Calculated properties

monoclinic Si5C7 (Cm) by r2SCAN -> average DOS within approximately ±0.4 eV of the Fermi level 0.085 states/eV per atom
monoclinic Ti2CN (C2/m), O_N, 12.5% O doping by r2SCAN+D3(BJ)-ATM -> average DOS within approximately ±0.4 eV of the Fermi level 0.316 states/eV per atom
cubic intermetallic PdCd3 (Pm-3m), Pt_Pd, on 1 of 8 sublattice sites by SCAN -> average DOS within approximately ±0.4 eV of the Fermi level 0.307 states/eV per atom
MnB2 (P6/mmm) by r2SCAN -> average DOS within approximately ±0.4 eV of the Fermi level 0.137 states/eV per atom, largest on-site spin moment 2.792 Bohr magnetons; vs expt.: ordered moment 2.6 μB (powder, for Mn, neutron diffraction)
Lu3ScS4 (Pm-3m), neutral S vacancy (next to 6 Lu), 32-atom cell by r2SCAN -> average DOS within approximately ±0.4 eV of the Fermi level 0.481 states/eV per atom
HfNb2CN2 (P-3m1), Na substituting for Hf, 1 in 4 by optB86b-vdW -> average DOS within approximately ±0.4 eV of the Fermi level 0.283 states/eV per atom
nickeline (NiAs) (P63/mmc), (11-20) surface, 3.6 Å film by PBE -> average DOS within approximately ±0.4 eV of the Fermi level 0.548 states/eV per atom
rhombohedral TiTaCN (R3m), Bi_Ta, on 1 of 7 sublattice sites by r2SCAN -> average DOS within approximately ±0.4 eV of the Fermi level 0.304 states/eV per atom